Simulation summary

orthorhombic cadmium mercury selenide (CdHg2Se3) in Cmc21 by HSEsol -> calculated electronic band gap 0.32 eV
orthorhombic SnS in Pnma, -1.5% isotropic strain within the (001) plane by HSE -> calculated electronic band gap 1.25 eV [observed: unstrained SnS (Pnma): band gap = 1.01 eV (powder, diffuse reflectance spectroscopy)]
cubic Nb-Rh-Sn compound NbRhSn in F-43m by HSE -> calculated electronic band gap 1.33 eV
tetragonal MgSeO4 in I-4, -0.75% isotropic strain within the (001) plane by PBE0+SOC -> calculated electronic band gap 7.06 eV
monoclinic Bi2Te2Se in C2/m by DFT-LDA -> calculated electronic band gap 0.19 eV [observed: Bi2Te2Se (kawazulite, rhombohedral tetradymite-type, R-3m): band gap = 0.3 eV (single crystal, 295 K, infrared reflectance with Kramers-Kronig analysis)]
WTi2S2Se4 in Cm by HSE06+D3(BJ) -> calculated electronic band gap 0.00 eV
Rb2K2BeAsP in R3m by GGA-PBEsol -> calculated electronic band gap 0.85 eV
orthorhombic magnesium scandium oxide (MgSc2O4) in Cmcm by AM05 -> calculated electronic band gap 2.85 eV
tetragonal mercury zinc selenide (HgZnSe2) in P-4m2, pressure: 6 GPa by HLE17 -> calculated electronic band gap 0.99 eV
AlSeCl7 in P1, at 2 GPa by HSE06+D3(BJ) -> calculated electronic band gap 4.13 eV
SrSc2ZrO6 in P-3m1 by HSE -> calculated electronic band gap 4.81 eV
Mg2Zn4S2TeSe3 in C2 by HSE -> calculated electronic band gap 2.54 eV